DFT-LDA run on ordered W0.5Mo0.5Se2 (P-6m2), -3.6% equibiaxial strain in (0001), other strain components zero finished: calculated lowest direct bandgap = 1.402 eV [measured: unstrained W0.5Mo0.5Se2 (alloy, P63/mmc): smallest direct gap = 1.56 eV (optical absorption at room temperature)]
HSE06@PBE run on ordered Na0.25Li0.75H (Pmmm), -1.5% isotropic strain within the (100) plane finished: calculated lowest direct bandgap = 4.572 eV